First-principles data

According to DFT-r2SCAN, tetragonal ScVNi₂Sn₂ [No. 115] has a volume per atom of 18 A^3/atom.

According to DFT-PBE, KFeS2 [C2/c] has a volume per atom of 28 A^3/atom. In experiments on KFeS2 (C2/c), the volume is 24.80 Å³/atom (diffraction).

At the r2SCAN+U+rVV10 level, monoclinic Co₃Te₂O₁₀ [No. 12] shows a volume per atom of 10 A^3/atom.

According to DFT-r2SCAN, Tl4MoO5 [P63] has a volume per atom of 26 A^3/atom.

According to HSEsol, tetragonal NaAlPo₂ [No. 140] has a volume per atom of 30 A^3/atom.

According to DFT-r2SCAN, NbNi2Si2 [I4/mmm] has a volume per atom of 13 A^3/atom.

At the r2SCAN+rVV10 level, hexagonal BaCdOS [No. 186] shows a volume per atom of 23 A^3/atom.

At the r2SCAN+U level, monoclinic Na₂TiO₃ [No. 12] shows a volume per atom of 11 A^3/atom.

According to DFT-PBE, CuS [C2/c] has a volume per atom of 18 A^3/atom. As measured, CuS (P63/mmc) has a volume of 16.96 Å³/atom (295 K, diffraction).

According to DFT-r2SCAN, monoclinic NaLiSi₃O₇ [No. 9] has a volume per atom of 13 A^3/atom.

At the DFT-PBE level, orthorhombic UIrSi [No. 62] shows a volume per atom of 17 A^3/atom.

At the DFT-r2SCAN level, tetragonal AgNbO₃ (silver niobate) [No. 108] shows a volume per atom of 12 A^3/atom. In experiments on AgNbO3 (Pbcm), the volume is 12.15 Å³/atom (292 K, diffraction).

According to DFT-r2SCAN, orthorhombic RhPdGa [No. 62] has a volume per atom of 14 A^3/atom.

At the DFT-r2SCAN level, rhombohedral HgIn(CO₃)₂ [No. 148] shows a volume per atom of 13 A^3/atom.

At the DFT-r2SCAN level, hexagonal CoNiGe [No. 194] shows a volume per atom of 12 A^3/atom.

At the r2SCAN+rVV10 level, orthorhombic RbAgHgTe₂ [No. 62] shows a volume per atom of 31 A^3/atom.

At the DFT-r2SCAN level, hexagonal GdIr₃Be₂ [No. 191] shows a volume per atom of 15 A^3/atom.

At the r2SCAN+U+rVV10 level, clinopyroxene manganese metagermanate shows a volume per atom of 12 A^3/atom. Experiment gives MnGeO3 (Pbca) a volume of 12.07 Å³/atom (diffraction).

According to DFT-r2SCAN, tetragonal Li₄Pd [No. 87] has a volume per atom of 15 A^3/atom.

At the DFT-r2SCAN level, triclinic Pd₂Ta₄O₁₃ [No. 2] shows a volume per atom of 15 A^3/atom.

At the DFT-PBE level, rhombohedral LuSc(BO₃)₂ [No. 167] shows a volume per atom of 11 A^3/atom.

At the r2SCANh level, tetragonal Rb₂HgSnO₄ [No. 123] shows a volume per atom of 17 A^3/atom.

According to DFT-r2SCAN, tetragonal Y₄NiB₂C₃ [No. 129] (spin-unpolarized) has a volume per atom of 15 A^3/atom.

According to DFT-r2SCAN, hexagonal NaAgTe [No. 194] has a volume per atom of 26 A^3/atom.

According to r2SCAN+rVV10, chalcopyrite zinc tin phosphide [No. 122] has a volume per atom of 22 A^3/atom.

According to DFT-r2SCAN, tetragonal Sr₃FeRu₂O₉ [No. 123] has a volume per atom of 12 A^3/atom.

According to DFT-r2SCAN, CuNi4O8 [R-3m] has a volume per atom of 10 A^3/atom.

At the DFT (LDA) level, orthorhombic RbSrPt₄ [No. 65] shows a volume per atom of 22 A^3/atom.

According to DFT-r2SCAN, monoclinic Na₂SrMnV₂O₈ [No. 14] has a volume per atom of 13 A^3/atom. In experiments on it, the volume is 13.29 Å³/atom (293 K, diffraction).

According to r2SCAN+U, monoclinic MnFe₂TcO₆ [No. 7] has a volume per atom of 11 A^3/atom.

According to r2SCAN+D3, rhombohedral LuAlO₃ (LuAP) [No. 167] has a volume per atom of 10 A^3/atom.

According to DFT-PBE, K4PbO4 [P-1] has a volume per atom of 22 A^3/atom. Experiment gives it a volume of 20.79 Å³/atom (diffraction).